[HISS] Ta4Zr4SiGe3 (Pm, monoclinic), in the Zr4Mo4SiGe3 lattice: calculated electronic band gap = 0.0 eV
[RPA@r2SCAN] BiTi (P63/mmc, hexagonal), initial symmetry P63/mmc: ΔE relative to the CsCl-type structure = -144.2 meV/atom
[LDA] Cd4PdCa5 (P4/mmm, tetragonal): calculated electronic band gap = 0.0 eV
[evGW@r2SCAN] antifluorite Rb2O, under 2 GPa: calculated electronic band gap = 3.8 eV
[HSE12s+SOC] TiZrSe4 (C2, monoclinic): calculated electronic band gap = 0.4 eV
[r2SCAN] Sc4Au4TeSe7 (Pm, monoclinic), in the Au4In4TeSe7 lattice (remark: doubtful: a control may not isolate what it is meant to, or may not be quite as described): CBM effective mass = 1.24 m₀
[PBEsol] InPt2Zr (P42/mmc, tetragonal): atomic volume = 18 Å^3/atom
[PET-OMAD-S (machine-learned potential)] Zn2CuRu (Fm-3m, cubic): G_VRH = 47.76 GPa, Hill-averaged Young's modulus = 130.8 GPa, energy per atom referenced to the P4/mmm structure = 88.21 meV/atom, Poisson's ratio (Hill) = 0.369
[PET-OMat-S+D3(BJ) (machine-learned potential)] CH3N3O2Se (P-1, triclinic): lowest ω_opt(Γ) (< 0 if imaginary) = 50.69 cm^-1
[r2SCAN] VTiMgO4 (Cm, monoclinic) (remark: not the ground state): ⟨d⟩ from the Mg site to its 3 NNs = 1.967 Å
[SCAN0] C16H12N8Se2 (P-1, triclinic): calculated minimum direct band gap = 3.746 eV
[HSE06] Al6MnLa (P4/mmm, tetragonal), in the SrMnAl6 lattice: electronic DOS in a window of about ±0.2 eV centered on the Fermi energy = 0.257 states/eV per atom, DOS spin polarization near EF = -40.81 %, largest local spin magnetic moment μ_spin = 3.716 μB
[vdW-DF2] Pd3C (P6322): electronic DOS in a window of about ±0.2 eV centered on the Fermi energy = 0.460 states/eV per atom
[r2SCAN] Pd4Ag2ZnGa (P4/mmm), on the lattice of Pd4Ag2ZnHg: electronic DOS in a window of about ±0.2 eV centered on the Fermi energy = 0.282 states/eV per atom
[r2SCAN] zinc-blende InSb: E_f = -0.2 eV per atom; vs lab value: formation enthalpy = -30.5 kJ/mol
[PBEsol] antiperovskite SnSr3O: 589 nm reflectivity = 39.83 %, n at 589 nm = 3.388, absorption index k at 589 nm = 1.808, n at 193 nm = 0.810, absorption index k at 193 nm = 1.330
[r2SCAN+D3(BJ)] Br (C2/m) (remark: doubtful): orientationally averaged effective hole mass (harmonic average) = 0.551 m₀
[PBEsol] NaKRbSb (P63mc, hexagonal): CBM effective mass = 0.11 m₀
[HSE12s] Cu4ScGd (Pmna, orthorhombic): net spin moment = 1.3 μ_B/atom
[OFR2] SrYFe2O5 (P4/mmm) (remark: doubtful: it includes the strain energy of another functional's geometry): E_f = -2.3 eV per atom
[PBEsol] LaAgRb2Cl6 (Fm-3m, cubic): atomic volume = 31 Å^3/atom
[HSE06] Zn8S5Se2Te (P3m1, trigonal): E_f = -0.8 eV per atom
[r2SCAN+D3(BJ)] C2H6N10S2 (P-1, triclinic), under 1.5 GPa: calculated minimum direct band gap = 2.405 eV
[PBEsol+DMFT] HfTi2CrN4 (R3m, rhombohedral), under 8 GPa: long-time d-shell moment in the paramagnet (maximum over sites) = 1.755 μB, largest unscreened (instantaneous) d-shell local moment = 2.342 μB
[MACE-MPA-0 (machine-learned potential)] InZr2Se4 (P2/m, monoclinic) (remark: without LO-TO splitting): top zone-centre optical mode = 219 cm^-1
[PBEsol+D3] MgZnO2 (Cm), -0.8% biaxial strain in the (001) plane: CBM effective mass = 0.26 m₀
[r2SCAN] Ni3Pt2Pd3 (R3m, rhombohedral): electronic DOS in a window of about ±0.2 eV centered on the Fermi energy = 0.599 states/eV per atom, DOS spin polarization near EF = -31.45 %, largest local spin magnetic moment μ_spin = 1.077 μB
[WC] Hf6NiGa2 (P-62m): electronic DOS in a window of about ±0.2 eV centered on the Fermi energy = 1.057 states/eV per atom
[PBEsol] Mn5WSc4 (P4/mmm, tetragonal), FM spin arrangement: atomic volume = 15 Å^3/atom
[MACE-MPA-0+D3(BJ) (machine-learned potential)] Al2In3PSb4 (C2, monoclinic): atomic volume = 30 Å^3/atom
[HSE06+D3] Sb2Se2Te (R-3m, rhombohedral): lattice parameter along the a axis = 4.091 Å, unit cell dimension c = 29.70 Å, ρ = 6.122 g/cm3, mean nearest-neighbour (NN) spacing = 2.856 Å, shortest center-to-vertex distance in the Te coordination polyhedron = 3.128 Å, maximum distance from Te to its first-shell neighbors = 3.128 Å; vs lab value: a = 4.115 Å (tetradymite type)
[MACE-MPA-0 (machine-learned potential)] Mg2ScPt9 (R-3m): atomic volume = 18 Å^3/atom